Calculated properties

ilmenite-type calcium tin oxide | hybrid DFT (HSE06) | calculated minimum direct energy gap: 5.06 eV
NaTaO3 (R3c) | hybrid DFT (HSE06) | calculated minimum direct energy gap: 4.44 eV [experiment: NaTaO3 (perovskite, Pnma): band gap 4.0 eV (approximate)]
CaSnN2 (R-3m) | hybrid DFT (HSE06) | calculated minimum direct energy gap: 2.90 eV [experiment: band gap 2.3 eV (UV-vis diffuse reflectance)]
ilmenite-type MgSnO3 (R-3) | hybrid DFT (HSE06) | calculated minimum direct energy gap: 4.82 eV | calculated density: 5.64 g/cm3 | decomposition energy ΔEd (compound minus competing phases): 15 meV per atom
magnesium chlorite (Mg(ClO2)2) (C2/m) | hybrid DFT (HSE06) | calculated minimum direct energy gap: 3.64 eV
rhombohedral indium zinc sulfide | r2SCAN+rVV10 | calculated minimum direct energy gap: 0.56 eV [experiment: band gap 2.99 eV (single crystal, 91 K, optical absorption)]
InGaS3 (R3m) | r2SCAN+rVV10 | calculated minimum direct energy gap: 1.49 eV [experiment: InGaS3 (P61): band gap 2.73 eV (imaging spectroscopic ellipsometry)]
silver niobium oxide (AgNbO3) (R-3) | hybrid DFT (HSE06) | calculated minimum direct energy gap: 3.98 eV [experiment: AgNbO3 (Pbcm): band gap 2.8 eV (polycrystal, UV-vis absorption)]
BaCN2 (Immm) | hybrid DFT (HSE06) | calculated minimum direct energy gap: 4.57 eV
YSbBr6 (R3) | HSE06+D3 | calculated minimum direct energy gap: 4.06 eV | calculated density: 4.37 g/cm3 | decomposition energy ΔEd (compound minus competing phases): 20 meV per atom
K3CuMo2O8 (C2) | hybrid DFT (HSE06) | calculated minimum direct energy gap: 3.50 eV
K2YScO4 (C2/m) | r2SCANh | calculated minimum direct energy gap: 5.22 eV | calculated density: 3.88 g/cm3